Simulation summary

Q: What does r2SCAN+rVV10 give for Ni5SbSe2 (I4/mmm) (without spin polarization)?
A: The V/N is 15.2 Å^3/atom.

Q: What does r2SCAN give for DyMn6Sn6 (P6/mmm)?
A: The mass density is 7.97 g/cc, the formation energy with respect to competing phases is 4 meV atom⁻¹ and the N(EF) is 0.53 per eV per atom.

Task: estimate the r2SCAN+rVV10 result for 1T-HfSe2 (P-3m1).
Answer: energy per unit area required to peel a layer from the bulk 18.7 meV/Å^2

Q: What does r2SCAN+rVV10 give for ScSe2S (Cmcm)?
A: The mass density is 4.86 g/cc, the formation energy with respect to competing phases is 95 meV atom⁻¹, the atomization energy per atom is 4.41 eV/atom and the N(EF) is 0.14 per eV per atom.

Task: estimate the r2SCAN+rVV10 result for CuAu-type CuInTe2.
Answer: computed minimum direct band gap 0.32 eV
Experiment gives CuInTe2 (I-42d) a band gap of 1.0 eV.

Q: What does r2SCAN give for Ca2Al7 (R-3m)?
A: The compression modulus is 65 GPa.

Q: What does HSEsol give for Cd8Si8Sb15N (C2)?
A: The mass density is 5.55 g/cc and the formation energy with respect to competing phases is 149 meV atom⁻¹.

Task: estimate the r2SCAN result for Ir2MnSi (I4/mmm).
Answer: mass density 14.52 g/cc, formation energy with respect to competing phases 79 meV atom⁻¹, atomization energy per atom 6.08 eV/atom and N(EF) 0.28 per eV per atom